Simulation summary

FeCoNiPt (Pmmm) was studied in hybrid DFT (HSE06), where its magnetization M equals 1.64 Bohr magnetons per atom. Measurements on FeCoNiPt (alloy, Fm-3m) find a saturation moment per atom of 1.452 μB (50 K, isothermal magnetization).

Within hybrid DFT (HSE06), Heusler InFeCo$_2$ (Fm-3m, cubic) is found to have a magnetization M of 1.66 Bohr magnetons per atom.

ZrVAs2 (P63mc) (on the lattice of ZrTiAs2) was studied in DFT (PBEsol), where its magnetization M equals 0.28 Bohr magnetons per atom.

Within BEEF-vdW, Al$_2$Ru$_2$Ge (P-3m1, trigonal) (in the Co$_2$Al$_2$Ge lattice) is found to have a calculated band gap of 0.00 eV.

1T-HfSe2 (P-3m1) (-2.4% uniaxial strain along [11-20]) was studied in r2SCAN+D3(BJ), where its lattice parameter a equals 3.735 Å, its unit-cell parameter c equals 6.224 Å, its density equals 7.542 g/cm^3, its average distance from each atom to its closest neighbor equals 2.648 Å, its shortest Se–neighbor distance in the first coordination shell equals 2.648 Å and its distance from Se to its farthest first-shell neighbor equals 2.668 Å. In the lab, unstrained HfSe2 (C6, P-3m1) shows a = 3.733, c = 6.146 Å. In the lab, unstrained HfSe2 (P-3m1) shows a density of 7.46 g/cm³.

Within DFT (PBEsol), Ga$_2$FeS$_4$ (P-42m, tetragonal) (remark: not the ground state) is found to have an elastic modulus C$_{13}$ of 38.12 GPa, an elastic modulus C$_{33}$ of 77.84 GPa, an elastic modulus C$_{44}$ of 40.20 GPa, a highest spin magnetic moment among all atomic sites of 3.103 μB, an isotropic Poisson ratio (VRH) of 0.263 and a polycrystalline P-wave velocity of 4.962 km s⁻¹.

ordered Mo$_{0.75}$W$_{0.25}$ (Pm-3n, cubic) was studied in DFT (r2SCAN), where its mean atomic volume equals 16.0 Å^3/atom.

Within DFT (PBEsol), LiCuGa2Se4 (I-42m) (+1% uniaxial strain along [100]) (remark: without LO-TO splitting) is found to have a highest-frequency Γ mode without LO–TO splitting of 387 cm⁻¹.

ordered CaGa$_2$Se$_{1.5}$S$_{2.5}$ (Pm, monoclinic) was studied in DFT (r2SCAN), where its total (electronic + ionic) dielectric constant equals 11.4.

Within DFT (r2SCAN), zinc-blende BiIn is found to have a K$_0$ of 36 GPa.

Within rev-vdW-DF2, GaPbS (R-3m) is found to have a formation enthalpy of -0.35 eV/atom.

Mg3HfTi2Ir3Al3 (Imm2) was studied in DFT (r2SCAN), where its total (electronic + ionic) dielectric constant equals 35.6.